Benchmark for C12H8CoN10 (C2/m)

Volume
- calculated, r2SCAN+rVV10: 11.36 Å³/atom
- experiment: 12.21 Å³/atom (293 K, diffraction)